Ca3Pd4Bi8 (Pbam): theory against experiment

Band gap. Calculations give 0.00 eV with r²SCAN+rVV10 and 0.00 eV with revTPSS. In the lab it is 0 eV (orthorhombic Ca3Pd4Bi8 type, metallic, no gap).

Volume. Calculations give 25.47 Å³/atom with revTPSS and 25.71 Å³/atom with r²SCAN+rVV10. Experiment gives 25.50 Å³/atom (diffraction).